Calculated properties

ordered InSe0.5S0.5 in P2/m by HSE06 → calculated minimum direct energy gap 2.313 eV
ZrSi2C3 in Imm2, +3% strain applied along the [010] axis by vdW-DF → volume 12.8 A^3/atom
AlB2-type YB2 in P6/mmm by r2SCAN (remark: without LO-TO splitting) → highest-frequency Γ mode without LO–TO splitting 610 cm-1
ScAsO4 in I41/a by optB88-vdW → calculated bandgap 2.90 eV
LiSc2TaO6 in R3, biaxially strained by +0.75% in the (0001) plane by PBEsol → volume 11.5 A^3/atom
MgAg4Zn2Ga in P4/mmm by PBEsol → volume 15.9 A^3/atom
C2N2 in Pbca, at 4 GPa by r2SCAN+D3(BJ) (remark: without LO-TO splitting) → highest-frequency Γ mode without LO–TO splitting 2418 cm-1 [observed: C2N2 (Pbca) at ambient pressure: highest zone-centre phonon 2340 cm⁻¹ (20 K, Raman spectroscopy)]
orthorhombic Cd2SnO4, biaxially strained by -1.2% in the (100) plane by HSE06 → calculated minimum direct energy gap 2.159 eV, elastic strain energy 2.861 meV/atom, average in-plane stress (tensile positive) -3.062 GPa